{"compound": "InGaPAs", "space_group": "P3m1, trigonal", "system": "ε_biax = -2.4% in the (0001) plane", "method": "MACE-MPA-0 (machine-learned potential)", "V/N [A^3/atom]": 24.4}
{"compound": "Ge₂As₂Te₅", "space_group": "P-3m1, trigonal", "system": "uniaxial strain ε = +1% along [11-20]", "method": "HSE06@PBE", "remark": "doubtful: the k-points may have missed a band edge, or a crossing of bands", "calculated energy gap [eV]": 0.54}
{"compound": "GaAl₂PAs₂", "space_group": "P3m1, trigonal", "system": "uniaxially strained by +1.5% along [0001], zero transverse strain", "method": "HSE06@PBE", "calculated energy gap [eV]": 1.92}
{"compound": "Hf-Au-Zn compound Hf₃AuZn₂", "space_group": "P-3m1, trigonal", "system": "uniaxial strain ε = +2% along [0001]", "method": "DFT-PBEsol", "V/N [A^3/atom]": 18.1}
{"compound": "ordered Si₀.₅Ge₀.₂₅Sn₀.₂₅", "space_group": "Cm, monoclinic", "method": "GFN1-xTB (tight binding)", "V/N [A^3/atom]": 24.6}
{"compound": "W3MoSe8", "space_group": "Pmm2", "system": "+1.5% biaxial strain in the (010) plane", "method": "rev-vdW-DF2", "hole effective mass (harmonic mean over directions) [m_e]": 0.859, "energy relative to the unstrained structure [meV/atom]": 5.992, "⟨σ∥⟩ (tension positive) [GPa]": 3.129}
{"compound": "Sn3GeTe4", "space_group": "R3m", "system": "-1.2% uniaxial strain along [11-20]", "method": "DFT-PBEsol", "energy relative to the unstrained structure [meV/atom]": 0.719, "uniaxial stress (tension positive) [GPa]": -0.612}
{"compound": "dyscrasite (Ag₃Sb)", "space_group": "Pmm2, orthorhombic", "system": "uniaxially strained by +2% along [001], zero transverse strain", "method": "r2SCAN+rVV10", "density of states within about 0.2 eV of the Fermi energy [states/eV per atom]": 0.274, "average band velocity magnitude at EF [10⁵ m/s]": 9.468, "energy relative to the unstrained structure [meV/atom]": 2.402, "uniaxial stress (tension positive) [GPa]": 2.008}
{"compound": "Sn₂PbSeTe₂", "space_group": "P3m1, trigonal", "method": "DFT (r2SCAN)", "mass per unit volume [g cm⁻³]": 6.865, "lattice parameter a [angstrom]": 4.458, "mean bond length between the Pb site and its 6 nearest neighbours [angstrom]": 3.181}
{"compound": "FeNi₂TeO₆", "space_group": "R3, rhombohedral", "system": "ε_biax = -1% in the (0001) plane", "method": "DFT-PBE", "remark": "not the ground state", "⟨σ∥⟩ (tension positive) [GPa]": -2.990}
{"compound": "NbMnB4", "space_group": "Pmmm", "system": "+3% uniaxial strain along [010]", "method": "MACE-MPA-0 (machine-learned potential)", "V/N [A^3/atom]": 8.9}
{"compound": "CdInAlS₄ (cadmium indium aluminum sulfide)", "system": "2D form", "method": "HSE06@PBE", "calculated energy gap [eV]": 1.92}
{"compound": "CoB (cobalt boride)", "space_group": "Pnma, orthorhombic", "system": "uniaxial strain ε = +1.2% along [010]", "method": "DFT-PBE", "first-shell Co bond distance (max.) [angstrom]": 2.157, "average lateral strain [%]": -0.397}
{"compound": "Ag-Cu-Ni-Sn compound Ag₂Cu₃NiSn₂", "space_group": "Pm, monoclinic", "system": "uniaxially strained by +3% along [001], zero transverse strain", "method": "DFT (r2SCAN)", "density of states within about 0.2 eV of the Fermi energy [states/eV per atom]": 0.349}
{"compound": "β-CoAl", "system": "using the CoFe cell parameters", "method": "SCAN", "net spin moment [μB per atom]": 0.05}
{"compound": "CsLiTa₂O₆ (cesium lithium tantalum oxide)", "space_group": "Fm-3m, cubic", "method": "MACE-MPA-0 (machine-learned potential)", "lowest zone-center optical phonon frequency (negative if imaginary) [1/cm]": -221.8}
{"compound": "Ge₂Si", "space_group": "Imm2, orthorhombic", "system": "2 GPa", "method": "GFN1-xTB (tight binding)", "V/N [A^3/atom]": 22.9}
{"compound": "Sr2HfNbO6", "space_group": "I4/m", "system": "-0.75% biaxial strain in the (100) plane", "method": "PET-OMat-S (machine-learned potential)", "energy relative to the unstrained structure [meV/atom]": 1.427, "⟨σ∥⟩ (tension positive) [GPa]": -2.202}
{"compound": "InGaPSb", "space_group": "Pmm2, orthorhombic", "system": "ε_biax = +1.2% in the (100) plane", "method": "DFT-PBE", "remark": "without LO-TO splitting", "highest Γ-point phonon frequency [1/cm]": 284}
{"compound": "Co-Fe compound CoFe", "space_group": "Pm-3m, cubic", "method": "DFT-PBEsol", "formation energy per atom [eV/atom]": -0.03}
{"compound": "BiVO₄ (bismuth vanadium oxide)", "space_group": "Cmmm, orthorhombic", "method": "DFT-PBE", "V/N [A^3/atom]": 13.1, "lab value": "BiVO4 (Pbcn): volume 13.46 Å³/atom (diffraction)"}
{"compound": "LaLuTi₂O₆ (lanthanum lutetium titanium oxide)", "space_group": "P4/mmm, tetragonal", "system": "using the LaLuAl₂O₆ cell parameters", "method": "DFT-PBE", "calculated energy gap [eV]": 0.00}
{"compound": "NaGaSe₂ (sodium gallium selenide)", "space_group": "I4/mcm, tetragonal", "system": "using the NaGaTe₂ cell parameters", "method": "HSE06@PBE", "calculated direct gap Eg,dir [eV]": 2.270}
{"compound": "B2 CsCl", "system": "ε_biax = +0.75% in the (111) plane", "method": "DFT (r2SCAN)", "energy relative to the unstrained structure [meV/atom]": 0.213, "⟨σ∥⟩ (tension positive) [GPa]": 0.247}